Crystal & Symmetry & Case & experimental value & Functional & Remark & Result \\
\hline
RhPt₅ & C2/m, No. 12 & under uniaxial strain of +3.6% in the [100] direction & - & rVV10 & - & density of states within about 0.2 eV of the Fermi energy 1.893 states/eV per atom \\
Zr3In & Pm-3n & - & - & DFT (PBEsol) & - & ν_VRH 0.283; isotropic aggregate VP 4.892 km/s; aggregate shear-wave velocity VS 2.691 km/s; elastic Debye temperature θD 320.3 K \\
Zn5Se3STe & Cm & +2% biaxial strain in the (001) plane, other dimensions held & - & DFT (PBEsol) & without LO-TO splitting & ω_max(Γ) 289 cm⁻¹ \\
NaCd2GaO4 & I-42m & - & - & r²SCAN+rVV10 & doubtful: it relaxed to a cell whose proportions differ from the given one's by over 8% & mh* (harmonic average over directions) 0.655 m_0 \\
Ti3SnO8 & Immm & - & - & DFT (r2SCAN) & - & highest zone-center phonon frequency of the computed cell 795.5 cm⁻¹ \\
CuGePTe & R3m, No. 160 & - & - & hybrid DFT (HSE06) & - & density of states within about 0.2 eV of the Fermi energy 0.208 states/eV per atom; mean magnitude of the group velocity on the Fermi surface 4.322 10⁵ m/s \\
GaTe & Cm, No. 8 & - & GaTe (C2/m): volume 29.94 Å³/atom (diffraction) & DFT-LDA & - & cell volume per atom 29 Å3/atom \\
ScIn2GaN4 & C2/m & - & - & DFT (PBEsol) & - & cell volume per atom 11 Å3/atom \\
Sr₂ThAg₂S₅ & C2/m, No. 12 & - & - & rev-vdW-DF2 & - & ΔHf -1.6 eV atom⁻¹ \\
Y2Co2RhSi & C2/m & - & - & DFT (r2SCAN) & - & ΔHf -0.5 eV atom⁻¹ \\
ordered Ti₀.₅Zr₀.₅Se₁.₅Te₀.₅ & P3m1, No. 156 & - & - & rVV10 & - & cell volume per atom 25 Å3/atom \\
Sb₃AlNAs₃ & Cm, No. 8 & - & - & hybrid DFT (HSE06) & doubtful: it relaxed to a cell whose proportions differ from the given one's by over 8% & ΔHf 0.1 eV atom⁻¹ \\